Simulation summary

LDA run on MgCd3O4 (P-43m) (remark: doubtful: it includes the strain energy of another functional's geometry) finished: ΔEf = -1.5 eV per atom
PBEsol run on B3 aluminium arsenide finished: direction-averaged optical dielectric constant = 9.593, direction-averaged n(0) = 3.097, refractive index difference ne − no = 0.000 [experiment: electronic permittivity 8.16, refractive index 3.2 (sphalerite, at 540 nm)]
PBE+D3(BJ) run on InGa3SeS3 (P3m1), neutral V_Se, 32-atom cell, μi = μi(pure element) finished: defect formation enthalpy ΔHf = 2.6 eV
PBE run on wurtzite SiGe (P6_3mc) finished: V/N = 22 Å³/atom
PBEsol run on MgCd2ZnS4 (Cm) finished: hole effective mass (harmonic mean over directions) = 0.456 mₑ, Voigt–Reuss–Hill shear modulus = 19.92 GPa, Hill-averaged Young's modulus = 54.09 GPa
PBE run on willemite-II trisilicon tetranitride, neutral Li_i, 28-atom cell, μi = μi(pure element) (remark: doubtful: it includes the strain energy of another functional's geometry) finished: defect formation enthalpy ΔHf = 4.6 eV
optB86b-vdW run on orthorhombic SrCuO2(001) surface, 6.0 Å thick film finished: electron work function = 3.7 eV
LDA run on B3 beryllium selenide finished: length of lattice vector a = 5.093 Å, mass per unit volume = 4.424 g/cm^3, average distance from each atom to its closest neighbor = 2.205 Å, mean interatomic distance between selenium and its 4 nearest neighbouring atoms = 2.205 Å [experiment: a = 5.11 Å (zincblende), density 4.315 g/cm³ (sphalerite)]